Relaxed structures from a DFT study of Co on Be's site in BeO (P63mc)

They can include metastable forms and reference structures, such as a clean host or a free molecule. Learned potentials proposed many of the starting structures, and made any amorphous part.

A periodic cell (Be51CoO52, charge +3, net moment 4 μB), relaxed in DD-RSH-CAM:
104
Lattice="6.7271 6.991 0 -2.6908 9.3213 0 4.0363 2.3303 8.741" pbc="T T T"
Co -0.008 1.556 0.011
Be 1.428 3.975 0.032
Be 5.349 6.1 0.033
Be 0 6.214 0.011
Be 2.677 6.234 0.004
Be -1.324 8.418 0.043
Be 1.328 8.541 0.011
Be 3.905 8.591 0.042
Be 0.114 10.902 0.033
Be 2.688 10.883 0.003
Be 5.285 10.969 0.043
Be 1.349 13.198 0.004
Be 4.025 13.207 0.003
O 2.681 6.229 1.649
O 2.693 10.87 1.649
O 4.036 13.214 1.65
O 1.332 3.893 1.651
O 4.025 3.883 1.721
O -0.002 6.216 1.655
O 5.372 6.222 1.651
O -1.35 8.541 1.658
O 1.334 8.55 1.655
O 4.025 8.546 1.658
O 6.72 8.55 1.745
O -0.007 10.867 1.651
O 5.374 10.887 1.659
Be 2.738 12.4 2.146
Be 2.641 3.083 2.162
Be 1.339 5.47 2.2
Be 4.011 5.486 2.153
Be 0.011 7.754 2.208
Be 2.658 7.776 2.205
Be 1.362 10.085 2.2
Be 4.027 10.102 2.212
Be 5.383 12.456 2.205
Be 4.035 14.752 2.208
Be 5.276 7.724 2.264
Be -1.255 10.03 2.265
Be 6.711 10.222 2.264
O 2.681 3.106 3.828
Be 4.034 3.885 3.798
O 1.341 5.441 3.838
O 4.031 5.443 3.827
O -0.007 7.77 3.846
O 2.684 7.772 3.842
O 1.341 10.102 3.838
O 4.032 10.099 3.842
O 6.721 10.112 3.85
O 2.69 12.428 3.826
O 5.375 12.434 3.842
O 4.029 14.763 3.84
O 5.371 7.767 3.85
O 8.075 7.766 3.851
Be 1.33 3.908 4.371
Be 2.665 6.231 4.357
Be 5.394 6.216 4.371
Be 1.335 8.544 4.376
Be 4.019 8.551 4.388
Be 6.723 8.551 4.388
Be 0.006 10.859 4.371
Be 2.685 10.857 4.357
Be 5.362 10.887 4.387
Be 4.048 13.218 4.358
Be 6.72 13.213 4.376
Be 5.381 15.524 4.388
O 2.681 6.232 6.014
O 5.384 6.224 6.021
O 4.031 8.545 6.031
O 9.402 8.538 6.021
O 1.333 8.555 6.03
O 6.724 8.552 6.031
O 2.688 10.867 6.015
O 5.37 10.88 6.031
O 8.056 10.883 6.018
O 4.044 13.207 6.018
O 6.731 13.21 6.03
O 5.372 15.53 6.034
O 4.029 3.887 6.272
Be 4.029 5.608 6.495
Be 9.266 10.02 6.497
Be 2.829 12.347 6.49
Be 8.047 7.743 6.554
Be 2.672 7.801 6.551
Be 5.384 7.796 6.551
Be 1.337 10.088 6.55
Be 4.044 10.08 6.553
Be 6.693 10.103 6.552
Be 5.409 12.428 6.551
Be 8.06 12.445 6.551
Be 4.045 14.762 6.553
Be 6.722 14.761 6.559
O 6.722 5.433 8.232
O 4.032 5.546 8.181
O 8.057 7.75 8.226
O 2.675 7.787 8.211
O 5.385 7.783 8.21
O 9.318 10.049 8.181
O 4.032 10.087 8.212
O 6.707 10.106 8.21
O 2.775 12.379 8.178
O 5.395 12.43 8.212
O 8.077 12.433 8.218
O 6.719 14.763 8.228
O 8.063 17.1 8.218

A periodic cell (Be51CoO52, charge +3, net moment 2 μB), relaxed in DD-RSH-CAM with forces of up to 0.16 eV/Å left:
104
Lattice="6.7271 6.991 0 -2.6908 9.3213 0 4.0363 2.3303 8.741" pbc="T T T"
Be 5.342 6.141 0.007
Be -0.004 6.209 0.011
Be -1.295 8.432 0.009
Be 1.345 8.534 0.004
Be 3.965 8.554 0.019
Be 0.117 10.854 0.013
Be 2.694 10.876 0
Be 1.396 13.189 0.002
Co 0.072 1.449 0.085
Be 1.682 4.083 0.139
Be 5.236 11.012 0.064
O 1.342 3.879 1.64
O 2.68 6.222 1.638
O 5.378 6.233 1.645
O 1.339 8.549 1.649
O -1.35 8.561 1.642
O -0.016 10.857 1.642
O 2.699 10.869 1.641
O 4.039 13.219 1.644
O 4.027 3.878 1.716
O -0.002 6.218 1.652
O 4.033 8.548 1.655
O 5.378 10.894 1.655
O 6.708 8.565 1.837
Be 4.024 5.493 2.144
Be 2.747 12.398 2.146
Be 2.654 3.055 2.179
Be 1.33 5.481 2.206
Be 0.009 7.766 2.197
Be 2.671 7.785 2.191
Be 1.361 10.082 2.192
Be 4.03 10.095 2.207
Be 5.384 12.459 2.206
Be 4.038 14.762 2.193
Be 5.3 7.747 2.275
Be -1.285 10.05 2.29
Be 6.698 10.177 2.272
O 2.685 3.101 3.822
Be 4.038 3.881 3.793
O 1.339 5.44 3.823
O 4.032 5.441 3.82
O -0.005 7.768 3.836
O 2.682 7.776 3.826
O 1.343 10.101 3.828
O 4.035 10.096 3.836
O 2.696 12.427 3.819
O 5.378 12.435 3.836
O 4.034 14.764 3.832
O 5.364 7.759 3.87
O 8.082 7.76 3.874
O 6.724 10.12 3.862
Be 2.657 6.237 4.331
Be 1.334 3.905 4.372
Be 5.4 6.214 4.356
Be 1.335 8.546 4.366
Be 4.019 8.548 4.383
Be 6.722 8.549 4.388
Be 0.012 10.855 4.38
Be 2.688 10.853 4.352
Be 5.366 10.887 4.385
Be 4.053 13.218 4.351
Be 6.719 13.213 4.369
Be 5.386 15.521 4.385
O 2.667 6.235 5.974
O 5.379 6.209 6.019
O 4.034 8.534 6.029
O 6.724 8.542 6.033
O 9.403 8.531 6.019
O 1.337 8.555 6.02
O 2.698 10.856 5.998
O 5.372 10.879 6.026
O 8.058 10.877 6.01
O 4.053 13.207 6.003
O 6.735 13.208 6.02
O 5.372 15.521 6.033
O 4.031 3.874 6.26
Be 4.008 5.572 6.387
Be 8.052 7.738 6.546
Be 2.671 7.8 6.541
Be 5.383 7.781 6.537
Be 9.262 10.011 6.543
Be 1.343 10.092 6.542
Be 4.05 10.072 6.547
Be 6.695 10.1 6.544
Be 2.843 12.335 6.5
Be 5.414 12.426 6.542
Be 8.061 12.436 6.529
Be 4.046 14.751 6.536
Be 6.731 14.758 6.546
O 3.835 5.498 8.075
O 2.854 12.339 8.129
O 6.726 5.422 8.232
O 8.052 7.732 8.226
O 2.667 7.802 8.208
O 5.385 7.752 8.21
O 9.295 10.018 8.172
O 4.056 10.064 8.206
O 6.713 10.101 8.202
O 5.426 12.422 8.203
O 8.098 12.425 8.201
O 6.734 14.759 8.22
O 8.068 17.113 8.207
Be 6.739 8.59 8.738
Be 8.066 15.564 8.738

A periodic cell (Be51CoO52, charge +2, net moment 1 μB), relaxed in DD-RSH-CAM with forces of up to 0.16 eV/Å left:
104
Lattice="6.7271 6.991 0 -2.6908 9.3213 0 4.0363 2.3303 8.741" pbc="T T T"
Be 5.316 6.138 0.036
Be -0.003 6.213 0.018
Be 2.678 6.229 0.008
Be -1.299 8.463 0.044
Be 1.326 8.539 0.012
Be 3.904 8.556 0.046
Be 0.12 10.876 0.041
Be 2.693 10.882 0.005
Be 1.358 13.197 0.004
Be 4.019 13.233 0.006
Be 1.486 3.963 0.069
Be 5.241 10.969 0.071
O 6.719 8.532 1.6
O 1.35 3.884 1.659
O 4.031 3.883 1.688
O -0.003 6.213 1.659
O 2.678 6.219 1.654
O 5.367 6.211 1.658
O -1.347 8.537 1.663
O 1.333 8.55 1.661
O 4.007 8.553 1.669
O 0.013 10.875 1.666
O 2.694 10.878 1.655
O 5.366 10.882 1.663
O 4.036 13.211 1.651
Be 2.672 3.086 2.176
Be 1.334 5.455 2.204
Be 4.018 5.467 2.16
Be 0.003 7.766 2.207
Be 2.665 7.774 2.205
Be 5.335 7.758 2.194
Be -1.316 10.075 2.198
Be 1.355 10.091 2.206
Be 4.018 10.098 2.215
Be 6.715 10.129 2.195
Be 2.719 12.414 2.157
Be 5.382 12.446 2.207
Be 4.034 14.757 2.198
O 2.687 3.112 3.84
O 1.337 5.439 3.839
O 4.029 5.435 3.839
O -0.004 7.771 3.846
O 2.68 7.769 3.844
O 5.377 7.773 3.824
O 8.067 7.775 3.828
O 1.342 10.102 3.848
O 4.027 10.104 3.848
O 6.72 10.096 3.819
O 2.687 12.434 3.837
O 5.376 12.433 3.841
O 4.034 14.761 3.836
Be 4.034 3.882 3.955
Be 1.322 3.897 4.366
Be 2.663 6.227 4.36
Be 5.397 6.224 4.351
Be 1.336 8.549 4.38
Be 4.025 8.548 4.37
Be 6.722 8.548 4.367
Be -0.002 10.864 4.373
Be 2.682 10.867 4.378
Be 5.37 10.88 4.373
Be 4.047 13.217 4.369
Be 6.719 13.215 4.376
Be 5.382 15.538 4.37
O 2.682 6.219 6.009
O 5.382 6.215 6.002
O 4.031 8.543 6.022
O 6.717 8.548 6.021
O 1.339 8.56 6.035
O 9.401 8.554 6.024
O 2.687 10.886 6.027
O 5.37 10.88 6.021
O 8.05 10.884 6.01
O 4.044 13.213 6.016
O 6.732 13.214 6.026
O 5.374 15.537 6.023
Be 4.032 5.529 6.47
Be 2.677 7.791 6.541
Be 5.379 7.781 6.535
Be 8.051 7.756 6.549
Be 6.694 10.101 6.55
Be 8.06 12.435 6.548
Be 4.045 14.76 6.544
O 4.027 3.89 6.581
Be 1.335 10.112 6.553
Be 4.038 10.088 6.553
Be 9.291 10.055 6.566
Be 2.801 12.385 6.571
Be 5.404 12.43 6.554
Be 6.723 14.767 6.554
O 6.735 5.429 8.224
O 4.037 5.733 8.172
O 8.038 7.74 8.216
O 2.674 7.784 8.21
O 5.372 7.76 8.205
O 9.17 10.018 8.219
O 4.039 10.066 8.212
O 6.669 10.091 8.208
O 2.925 12.346 8.221
O 5.43 12.426 8.213
O 8.076 12.428 8.218
O 6.731 14.768 8.219
O 8.061 17.131 8.219
Co 4.03 3.795 8.495

A periodic cell (Be51CoO52, charge +2, net moment 5 μB), relaxed in DD-RSH-CAM with forces of up to 0.19 eV/Å left:
104
Lattice="6.7271 6.991 0 -2.6908 9.3213 0 4.0363 2.3303 8.741" pbc="T T T"
Be 1.432 3.967 0.027
Be 5.346 6.1 0.027
Be 0.007 6.211 0.004
Be 2.689 6.224 0.005
Be -1.318 8.427 0.027
Be 1.336 8.539 0.005
Be 3.92 8.579 0.026
Be 0.116 10.902 0.028
Be 2.693 10.886 0.005
Be 5.3 10.962 0.027
Be 1.353 13.197 0.005
Be 4.024 13.201 0.005
O 0.001 6.214 1.65
O -1.343 8.542 1.649
O 4.031 8.544 1.649
O 5.383 10.882 1.649
O 1.346 3.888 1.652
O 4.032 3.88 1.655
O 2.691 6.216 1.653
O 5.372 6.212 1.652
O 1.343 8.544 1.65
O 6.726 8.545 1.713
O 0.004 10.871 1.652
O 2.696 10.875 1.652
O 4.032 13.21 1.653
Be 2.699 3.109 2.2
Be 4.017 5.424 2.195
Be 1.346 5.459 2.195
Be 5.289 7.718 2.246
Be 0.015 7.755 2.199
Be 2.671 7.764 2.197
Be -1.258 10.044 2.246
Be 1.367 10.088 2.194
Be 4.03 10.105 2.202
Be 6.725 10.203 2.246
Be 2.691 12.428 2.188
Be 5.379 12.451 2.196
Be 4.035 14.75 2.2
O 2.69 3.106 3.846
O 1.344 5.44 3.832
O 4.035 5.434 3.845
O -0.001 7.766 3.837
O 2.689 7.77 3.834
O 5.376 7.765 3.839
O 8.077 7.763 3.84
O 1.346 10.095 3.832
O 4.038 10.096 3.834
O 6.725 10.105 3.839
O 2.689 12.428 3.844
O 5.382 12.43 3.834
O 4.038 14.761 3.832
Be 4.038 3.882 4.335
Be 1.34 3.898 4.363
Be 2.679 6.224 4.354
Be 5.391 6.211 4.363
Be 1.341 8.543 4.37
Be 4.025 8.548 4.378
Be 6.727 8.546 4.378
Be 0.008 10.864 4.363
Be 2.691 10.863 4.353
Be 5.37 10.883 4.378
Be 4.046 13.209 4.353
Be 6.726 13.207 4.37
Be 5.385 15.523 4.379
O 2.685 6.223 6.01
O 5.388 6.219 6.011
O 1.341 8.549 6.021
O 4.035 8.542 6.022
O 6.728 8.547 6.018
O 9.413 8.537 6.011
O 2.691 10.866 6.009
O 5.377 10.877 6.021
O 8.064 10.879 6.011
O 4.045 13.206 6.009
O 6.731 13.206 6.021
O 5.379 15.53 6.023
O 4.035 3.884 6.066
Be 2.645 3.082 6.429
Be 4.035 5.489 6.428
Be 2.735 12.402 6.426
Be 2.683 7.784 6.544
Be 5.385 7.78 6.544
Be 8.061 7.754 6.544
Be 1.343 10.09 6.539
Be 4.043 10.088 6.544
Be 6.712 10.098 6.544
Be 5.397 12.427 6.544
Be 8.066 12.437 6.539
Be 4.044 14.758 6.54
Be 6.728 14.758 6.551
O 6.723 5.429 8.213
O 4.037 5.557 8.171
O 2.681 7.787 8.207
O 5.391 7.78 8.205
O 8.059 7.75 8.207
O 9.313 10.039 8.171
O 4.041 10.083 8.204
O 6.71 10.099 8.204
O 2.793 12.369 8.171
O 5.402 12.427 8.207
O 8.081 12.429 8.212
O 6.726 14.759 8.211
O 8.067 17.097 8.213
Co 4.036 3.884 8.696

A periodic cell (Be51CoO52, charge +3, net moment 4 μB), relaxed in HSE06:
104
Lattice="6.7271 6.991 0 -2.6908 9.3213 0 4.0363 2.3303 8.741" pbc="T T T"
Be 1.442 3.98 0.041
Be 5.346 6.084 0.042
Be 0.01 6.207 0.008
Be 2.687 6.229 0
Be -1.319 8.405 0.048
Be 1.332 8.536 0.007
Be 3.9 8.588 0.047
Be 0.132 10.903 0.04
Be 5.289 10.973 0.047
Be 1.353 13.192 0.003
O 6.724 8.542 1.447
O 2.69 6.224 1.648
O 2.702 10.871 1.648
O 4.035 13.211 1.648
O 1.353 3.892 1.655
O 4.03 3.875 1.697
O 0.003 6.208 1.654
O 5.373 6.203 1.655
O -1.344 8.524 1.658
O 1.335 8.546 1.653
O 4.019 8.548 1.657
O 0.012 10.87 1.654
O 5.373 10.889 1.66
Be 2.666 3.087 2.176
Be 1.349 5.472 2.201
Be 4.011 5.458 2.162
Be 0.019 7.745 2.208
Be 5.253 7.701 2.212
Be 2.657 7.769 2.205
Be -1.222 10.013 2.212
Be 1.378 10.083 2.201
Be 4.029 10.102 2.213
Be 6.721 10.253 2.22
Be 2.728 12.406 2.154
Be 5.38 12.463 2.205
Be 4.036 14.745 2.209
O 2.692 3.108 3.84
O 1.347 5.438 3.836
O 4.036 5.44 3.836
O -0.001 7.767 3.841
O 2.69 7.769 3.839
O 5.39 7.772 3.803
O 8.065 7.771 3.802
O 1.343 10.1 3.837
O 4.034 10.1 3.839
O 6.728 10.095 3.805
O 2.693 12.428 3.838
O 5.382 12.429 3.839
O 4.036 14.755 3.838
Be 4.042 3.885 3.915
Be 1.337 3.9 4.365
Be 2.674 6.227 4.365
Be 5.401 6.214 4.362
Be 1.34 8.542 4.375
Be 6.728 8.547 4.362
Be 4.027 8.551 4.373
Be 0.004 10.86 4.363
Be 2.687 10.858 4.363
Be 5.368 10.881 4.376
Be 4.052 13.21 4.364
Be 6.726 13.209 4.377
Be 5.384 15.523 4.375
O 2.687 6.219 6.015
O 5.386 6.217 6.012
O 4.04 8.54 6.016
O 6.732 8.547 6.006
O 9.412 8.542 6.013
O 1.343 8.552 6.024
O 2.687 10.872 6.015
O 5.377 10.876 6.018
O 8.066 10.879 6.011
O 4.038 13.204 6.018
O 6.734 13.208 6.026
O 5.375 15.531 6.023
Be 4.035 5.576 6.519
Be 8.056 7.747 6.543
Be 2.682 7.792 6.546
Be 5.391 7.79 6.54
Be 9.297 10.033 6.516
Be 1.342 10.087 6.546
Be 4.047 10.08 6.545
Be 6.703 10.097 6.542
Be 2.805 12.36 6.518
Be 5.408 12.426 6.546
Be 8.065 12.439 6.548
Be 4.046 14.758 6.546
Be 6.729 14.761 6.55
O 4.034 3.883 6.566
O 6.722 5.428 8.224
O 4.041 5.65 8.221
O 8.053 7.739 8.21
O 2.68 7.795 8.205
O 5.396 7.788 8.198
O 9.23 9.992 8.222
O 4.043 10.075 8.204
O 6.702 10.098 8.199
O 2.869 12.322 8.226
O 5.411 12.422 8.206
O 8.089 12.426 8.216
O 6.723 14.76 8.215
O 8.064 17.102 8.213
Co 4.033 3.883 8.463
Be 6.735 13.213 8.74
Be 8.061 15.535 8.739

A periodic cell (Be51CoO52, charge +2, net moment 3 μB), relaxed in HSE06 with forces of up to 0.11 eV/Å left:
104
Lattice="6.7271 6.991 0 -2.6908 9.3213 0 4.0363 2.3303 8.741" pbc="T T T"
Be 1.412 3.966 0.033
Be 5.34 6.12 0.033
Be 0.008 6.208 0.005
Be -1.314 8.425 0.045
Be 1.335 8.537 0.006
Be 3.929 8.568 0.041
Be 0.121 10.89 0.039
Be 5.314 10.962 0.042
Be 1.346 13.192 0.002
Be 4.025 13.213 -0.001
O 2.688 6.224 1.648
O 6.721 8.548 1.557
O 2.696 10.872 1.649
O 4.037 13.209 1.649
O 1.351 3.895 1.653
O 4.033 3.88 1.695
O 0.002 6.212 1.653
O 5.376 6.205 1.654
O -1.345 8.527 1.661
O 1.34 8.546 1.653
O 4.021 8.55 1.661
O 0.012 10.873 1.657
O 5.371 10.888 1.661
Be 2.663 3.091 2.166
Be 1.344 5.457 2.197
Be 4.021 5.47 2.16
Be 5.334 7.746 2.18
Be 0.012 7.755 2.204
Be 2.673 7.772 2.201
Be -1.296 10.059 2.187
Be 1.363 10.086 2.198
Be 4.032 10.101 2.204
Be 6.722 10.156 2.181
Be 2.727 12.407 2.153
Be 5.385 12.444 2.2
Be 4.036 14.748 2.201
O 2.689 3.106 3.837
O 1.346 5.438 3.837
O 4.035 5.439 3.837
O -0.001 7.768 3.842
O 2.688 7.767 3.84
O 5.387 7.77 3.81
O 8.068 7.769 3.81
O 1.345 10.098 3.838
O 4.034 10.098 3.839
O 6.727 10.093 3.81
O 2.692 12.427 3.838
O 5.381 12.431 3.84
O 4.034 14.757 3.838
Be 4.038 3.884 3.926
Be 1.331 3.896 4.362
Be 2.674 6.224 4.368
Be 5.397 6.221 4.362
Be 1.342 8.542 4.374
Be 4.033 8.545 4.367
Be 6.726 8.547 4.36
Be 0.001 10.858 4.363
Be 2.688 10.857 4.366
Be 5.376 10.877 4.367
Be 4.051 13.213 4.366
Be 6.726 13.209 4.374
Be 5.383 15.53 4.368
O 2.688 6.221 6.015
O 5.387 6.22 6.011
O 4.038 8.54 6.016
O 6.73 8.548 6.01
O 9.407 8.537 6.011
O 1.339 8.553 6.024
O 2.688 10.872 6.017
O 5.377 10.876 6.016
O 8.063 10.878 6.009
O 4.04 13.204 6.019
O 6.734 13.208 6.024
O 5.375 15.53 6.02
O 4.031 3.885 6.548
Be 4.036 5.571 6.547
Be 8.054 7.747 6.548
Be 2.68 7.791 6.549
Be 5.39 7.788 6.546
Be 9.299 10.033 6.546
Be 1.338 10.093 6.549
Be 4.047 10.08 6.548
Be 6.705 10.098 6.547
Be 2.795 12.366 6.531
Be 5.407 12.425 6.549
Be 4.041 14.759 6.549
Be 8.069 12.435 6.55
Be 6.726 14.76 6.553
O 6.72 5.424 8.22
O 4.031 5.66 8.215
O 8.05 7.735 8.213
O 2.673 7.802 8.206
O 5.397 7.789 8.201
O 9.22 9.994 8.211
O 4.046 10.072 8.204
O 6.698 10.101 8.202
O 2.889 12.311 8.228
O 5.42 12.425 8.206
O 8.09 12.426 8.212
O 6.722 14.76 8.217
O 8.064 17.107 8.211
Co 4.06 3.869 8.446
Be 6.721 8.56 8.74
Be 6.743 13.207 8.74

A periodic cell (Be51CoO52, charge -3), relaxed in HSE06 with forces of up to 0.21 eV/Å left:
104
Lattice="6.7271 6.991 0 -2.6908 9.3213 0 4.0363 2.3303 8.741" pbc="T T T"
Be 5.46 10.742 0.018
Be 1.331 13.178 0
Be 4.045 13.198 0.005
Be 1.243 3.642 0.07
Co 0.042 1.928 0.166
Be -0.546 11.088 0.158
O 4.039 3.872 1.664
O 0.001 6.225 1.667
O 2.703 6.24 1.667
O 5.364 6.194 1.661
O -1.328 8.524 1.661
O 1.341 8.55 1.655
O 4.029 8.555 1.674
O -0.016 10.882 1.72
O 2.689 10.876 1.659
O 5.329 10.948 1.723
O 4.027 13.222 1.662
O 1.407 3.976 1.752
Be 6.734 10.024 1.83
O 6.715 8.396 1.986
Be 2.671 3.122 2.225
Be 4.029 5.429 2.174
Be 1.349 5.465 2.202
Be 5.356 7.744 2.237
Be 0.006 7.765 2.178
Be 2.692 7.79 2.172
Be 1.335 10.109 2.155
Be 4.052 10.111 2.198
Be 2.695 12.424 2.177
Be 5.382 12.444 2.206
Be 4.039 14.771 2.173
Be -1.345 10.066 2.26
O 4.032 5.428 3.826
O 1.333 5.457 3.846
O 0.007 7.767 3.844
O 2.681 7.784 3.825
O 1.351 10.093 3.834
O 2.7 12.422 3.828
O 4.05 14.76 3.822
O 2.695 3.1 3.864
O 8.108 7.737 3.917
O 5.336 7.752 3.89
O 4.036 10.09 3.854
O 5.385 12.446 3.858
O 6.727 10.107 3.95
Be 2.667 6.229 4.335
Be 1.319 3.878 4.375
Be 4.036 3.867 4.366
Be 5.397 6.218 4.355
Be 1.346 8.548 4.376
Be 4.028 8.54 4.398
Be 6.725 8.565 4.364
Be 0.01 10.868 4.396
Be 2.697 10.86 4.367
Be 5.407 10.864 4.382
Be 4.046 13.206 4.379
Be 6.726 13.207 4.388
Be 5.392 15.527 4.399
O 2.649 6.242 5.927
O 5.439 6.219 5.944
O 4.047 3.87 5.978
O 1.342 8.543 6.023
O 4.032 8.528 6.035
O 6.739 8.535 6.046
O 9.429 8.53 6.027
O 2.689 10.84 5.99
O 5.369 10.867 6.038
O 8.079 10.89 6.026
O 4.05 13.208 5.999
O 6.73 13.211 6.019
O 5.398 15.52 6.033
Be 4.043 5.473 6.391
Be 2.695 3.111 6.586
Be 2.694 7.75 6.588
Be 5.395 7.747 6.601
Be 8.075 7.76 6.576
Be 1.35 10.095 6.569
Be 4.04 10.086 6.577
Be 6.734 10.098 6.572
Be 2.717 12.405 6.558
Be 5.383 12.42 6.615
Be 8.083 12.433 6.556
Be 4.038 14.745 6.567
Be 6.732 14.748 6.575
O 4.016 5.776 7.846
O 2.857 12.253 8.086
O 6.752 5.458 8.18
O 8.072 7.732 8.218
O 2.669 7.802 8.22
O 5.405 7.821 8.214
O 9.285 10.006 8.151
O 4.056 10.055 8.212
O 6.731 10.089 8.217
O 5.508 12.372 8.181
O 8.093 12.435 8.189
O 6.736 14.754 8.215
O 8.068 17.077 8.21
Be 4.055 8.517 8.731
Be 6.719 8.542 8.735
Be 9.413 8.559 8.734
Be 2.718 10.862 8.726
Be 5.394 10.896 8.714
Be 8.118 10.88 8.738
Be 6.731 13.175 8.723

A periodic cell (Be51CoO52, charge +2, net moment 3 μB), relaxed in DD-RSH-CAM:
104
Lattice="6.7271 6.991 0 -2.6908 9.3213 0 4.0363 2.3303 8.741" pbc="T T T"
Be 1.388 3.961 0.009
Be 5.339 6.136 0.01
Be 0.004 6.214 0.003
Be -1.304 8.453 0.025
Be 1.339 8.537 0.005
Be 3.937 8.559 0.02
Be 0.103 10.869 0.017
Be 5.326 10.959 0.019
O 1.335 3.882 1.642
O 2.686 6.224 1.643
O 5.38 6.222 1.643
O 0 10.863 1.649
O 2.701 10.868 1.644
O 4.042 13.209 1.643
O 4.031 3.88 1.718
O 0.003 6.213 1.651
O -1.344 8.539 1.656
O 1.342 8.547 1.652
O 4.037 8.543 1.654
O 5.383 10.878 1.652
O 6.736 8.539 1.788
Be 2.641 3.076 2.147
Be 4.025 5.492 2.142
Be 2.744 12.397 2.138
Be 1.341 5.452 2.187
Be 0.01 7.759 2.197
Be 2.676 7.775 2.192
Be 5.343 7.751 2.248
Be 1.359 10.087 2.191
Be 4.04 10.095 2.195
Be 6.719 10.145 2.247
Be 5.391 12.439 2.192
Be 4.041 14.754 2.192
Be -1.302 10.057 2.255
O 2.686 3.103 3.82
Be 4.037 3.882 3.787
O 1.345 5.439 3.829
O 4.035 5.441 3.817
O 0 7.766 3.84
O 2.688 7.77 3.834
O 1.348 10.098 3.834
O 4.037 10.097 3.835
O 2.695 12.426 3.817
O 5.381 12.431 3.835
O 4.035 14.758 3.834
O 5.372 7.761 3.857
O 8.083 7.758 3.862
O 6.726 10.109 3.856
Be 1.334 3.902 4.365
Be 2.672 6.226 4.353
Be 5.396 6.213 4.367
Be 1.341 8.542 4.37
Be 4.027 8.546 4.377
Be 6.727 8.546 4.381
Be 0.009 10.857 4.369
Be 2.691 10.857 4.356
Be 5.372 10.882 4.378
Be 4.051 13.213 4.356
Be 6.726 13.21 4.368
Be 5.387 15.523 4.382
O 2.684 6.234 6.002
O 5.389 6.223 6.013
O 4.035 8.543 6.024
O 6.729 8.549 6.028
O 9.404 8.534 6.014
O 1.336 8.557 6.024
O 2.696 10.864 6.009
O 5.374 10.877 6.025
O 8.058 10.881 6.008
O 4.051 13.201 6.012
O 6.738 13.208 6.022
O 5.374 15.523 6.031
O 4.036 3.883 6.333
Be 4.031 5.623 6.539
Be 2.674 7.8 6.548
Be 5.39 7.792 6.548
Be 9.254 10.01 6.543
Be 1.34 10.095 6.549
Be 6.698 10.101 6.549
Be 2.85 12.335 6.546
Be 5.417 12.425 6.548
Be 8.07 12.44 6.549
Be 8.051 7.739 6.551
Be 4.049 10.076 6.551
Be 4.042 14.754 6.553
Be 6.726 14.759 6.555
O 6.718 5.424 8.222
O 4.02 5.611 8.158
O 8.052 7.735 8.218
O 2.672 7.801 8.203
O 5.391 7.787 8.202
O 9.253 10.025 8.163
O 4.047 10.074 8.205
O 6.698 10.101 8.203
O 2.855 12.335 8.183
O 5.42 12.425 8.203
O 8.085 12.43 8.207
O 6.722 14.763 8.22
O 8.066 17.11 8.208
Co 4.041 3.876 8.71
Be 6.715 8.558 8.737
Be 6.74 13.206 8.737
Be 5.379 15.521 8.738
Be 8.065 15.547 8.737

A periodic cell (Be51CoO52, charge -3), relaxed in DD-RSH-CAM with forces of up to 0.18 eV/Å left:
104
Lattice="6.7271 6.991 0 -2.6908 9.3213 0 4.0363 2.3303 8.741" pbc="T T T"
Be 4.038 13.21 0.002
Be 1.23 3.624 0.051
Co -0.005 1.921 0.163
Be -0.598 11.112 0.182
O 4.043 3.869 1.664
O 0.004 6.23 1.667
O 2.705 6.246 1.669
O 5.362 6.189 1.665
O -1.329 8.522 1.662
O 1.341 8.553 1.653
O 4.034 8.552 1.667
O -0.028 10.879 1.733
O 2.693 10.874 1.659
O 5.352 10.934 1.69
O 4.034 13.216 1.661
O 1.423 3.998 1.79
Be 6.803 10.017 1.79
O 6.701 8.376 1.983
Be 1.33 10.112 2.15
Be 2.674 3.124 2.236
Be 4.028 5.424 2.179
Be 1.352 5.474 2.214
Be 0.004 7.769 2.176
Be 2.694 7.796 2.171
Be 4.066 10.108 2.188
Be 2.697 12.421 2.178
Be 5.394 12.43 2.197
Be 4.041 14.764 2.172
Be 5.354 7.737 2.256
Be -1.357 10.063 2.276
O 4.031 5.425 3.832
O 0.005 7.772 3.844
O 2.68 7.789 3.822
O 1.351 10.097 3.836
O 4.041 10.09 3.846
O 2.704 12.42 3.832
O 4.049 14.758 3.821
O 2.701 3.098 3.879
O 1.332 5.466 3.855
O 5.328 7.745 3.899
O 8.106 7.735 3.923
O 5.388 12.437 3.851
O 6.731 10.1 3.98
Be 2.663 6.234 4.334
Be 1.318 3.878 4.38
Be 4.039 3.865 4.38
Be 5.397 6.214 4.359
Be 4.027 8.541 4.397
Be 1.344 8.552 4.374
Be 6.722 8.563 4.372
Be 0.009 10.867 4.402
Be 2.701 10.859 4.364
Be 5.413 10.857 4.384
Be 4.053 13.203 4.376
Be 6.726 13.21 4.386
Be 5.391 15.526 4.401
O 2.642 6.248 5.915
O 5.435 6.213 5.944
O 4.049 3.874 5.995
O 1.339 8.547 6.024
O 4.029 8.53 6.034
O 9.429 8.532 6.035
O 2.694 10.838 5.988
O 5.368 10.863 6.037
O 8.079 10.892 6.035
O 4.059 13.207 5.995
O 6.733 13.214 6.016
O 5.397 15.52 6.034
O 6.736 8.528 6.052
Be 4.033 5.487 6.386
Be 8.083 12.436 6.55
Be 2.692 3.111 6.591
Be 5.391 7.742 6.601
Be 2.69 7.756 6.579
Be 8.073 7.758 6.579
Be 1.352 10.099 6.569
Be 4.042 10.085 6.576
Be 6.731 10.093 6.568
Be 2.736 12.399 6.564
Be 5.394 12.415 6.615
Be 4.04 14.741 6.567
Be 6.729 14.749 6.573
O 3.978 5.776 7.831
O 2.894 12.243 8.081
O 6.747 5.461 8.174
O 8.071 7.733 8.221
O 2.66 7.817 8.213
O 5.395 7.819 8.213
O 9.285 10.017 8.164
O 4.06 10.051 8.21
O 6.731 10.077 8.217
O 5.548 12.348 8.167
O 8.102 12.437 8.19
O 6.735 14.755 8.212
O 8.069 17.087 8.21
Be 4.055 8.522 8.729
Be 6.711 8.532 8.737
Be 9.407 8.558 8.734
Be 2.734 10.867 8.72
Be 5.398 10.893 8.71
Be 8.093 10.867 8.728
Be 9.472 13.149 8.724
Be 6.735 13.173 8.72
Be 5.36 15.505 8.738
